Calculated properties

| crystal | symmetry | system | theory | volume per atom [A^3/atom] | measured |
|---|---|---|---|---|---|
| AgMg3Zn2 | Amm2, orthorhombic | - | GGA-PBEsol | 17 | - |
| YTiGe | P4/nmm, tetragonal | - | PET-OMAD-S (machine-learned potential) | 20 | volume 20.85 Å³/atom (diffraction) |
| RuPt3 | Cmmm, orthorhombic | - | r²SCAN | 15 | - |
| In4Al2NSbAs4 | Pm, monoclinic | ε_[100] = +1.5%, uniaxial | HSE06 | 25 | - |
| Cs2ScAlTe4 | C2 | - | r²SCAN | 44 | - |
| Hf6PtAl2 | P-62m | - | HISS | 20 | - |
| Zr2Ti2GeSi | P4mm, tetragonal | - | LAK | 18 | - |
| rock-salt SrO | Fm-3m, cubic | -2.4% biaxial strain parallel to (110) | PET-OMAD-S (machine-learned potential) | 16 | unstrained SrO (Fm-3m): volume 17.18 Å³/atom (diffraction) |